First-principles data

| compound | space group | case | lab value | theory | remark | computed band gap [eV] |
|---|---|---|---|---|---|---|
| In2AlP2As | P3m1, No. 156 | on the lattice of Ga2AlP2As | - | PBE0@PBE | - | 2.08 |
| RuOS | Pmn21 | +1.6% biaxial strain in the (001) plane, other dimensions held | - | PBEsol | - | 1.21 |
| WMo5N6 | C2/m, No. 12 | -2% uniaxial strain along [010] | - | PBEsol | - | 0.00 |
| Pt3SSe5 | P3m1, No. 156 | -1% biaxial strain in the (0001) plane | - | rVV10 | - | 0.00 |
| HfGeO4 | P-4m2, No. 115 | - | - | HSE06 | - | 2.73 |
| TiSO5 | Pnma, No. 62 | +4.5% shear strain between [100] and [001] | - | HSE06 | - | 3.60 |
| NiCu2Ru | P4/mmm, No. 123 | - | - | PBE | - | 0.00 |
| Ni5Te8 | C2/m, No. 12 | - | - | r²SCAN+rVV10 | - | 0.00 |
| Hg3SnS2Te2 | P4/mmm, No. 123 | on the lattice of Pb3SnS2Te2 | - | HSE06 | - | 0.00 |
| V6O7F5 | C2, No. 5 | - | - | WC | - | 0.00 |
| ordered SnSe1.25S0.75 | Cm, No. 8 | +4.5% uniaxial strain along [001] | - | r²SCAN+D3(BJ) | - | 0.96 |
| RuCuGa | I4mm, No. 107 | - | - | WC | - | 0.00 |
| InGaO3 | R-3, No. 148 | at 8 GPa | InGaO3 (β-Ga2O3 type, C2/m) at ambient pressure: band gap = 3.3 eV (approximate) | GW (G₀W₀@PBE) | - | 3.49 |
| Ge2Bi2Te5 | Cm | - | - | HSE06@PBE | doubtful: the k-points may have missed a band edge, or a crossing of bands | 0.46 |
| PrBi2O4I | P4/mmm, No. 123 | at 4 GPa | - | PBE+U | - | 0.74 |
| HfSi2O6 | C222, No. 21 | - | - | HSE06@PBE | - | 6.64 |
| 3R-MoSe2 | R3m | - | MoSe2 (3-layer polytype, R3m): optical gap = 1.4 eV (nanostructure, 2 layers, 4 K, photoluminescence) | GW (G₀W₀@PBE) | - | 1.25 |
| zinc-blende GaN | - | +3% uniaxial strain along [111], other dimensions held | unstrained GaN (zincblende, F-43m): band gap = 3.3 eV (low temperature) | LDA | - | 1.29 |
| PtAg3 | Pm-3m, No. 221 | - | - | WC | - | 0.00 |
| AgCu5Sn2 | Pm, No. 6 | +3% biaxial strain in the (100) plane | - | LDA | - | 0.00 |
| ordered Sc0.5Al0.5N | P3m1, No. 156 | on the lattice of AlGaN2 | - | PBE0 | - | 5.07 |
| MnMg2S3 | I-4m2, No. 119 | - | - | HSE06 | - | 4.05 |
| InGaPAs | R3m | - | - | AM05 | doubtful: the gap is so narrow that the bands may be crossed or inverted | 0.14 |
| FeTeSe | Pmn21 | +2% biaxial strain in the (001) plane | - | GW (G₀W₀@PBE) | - | 0.47 |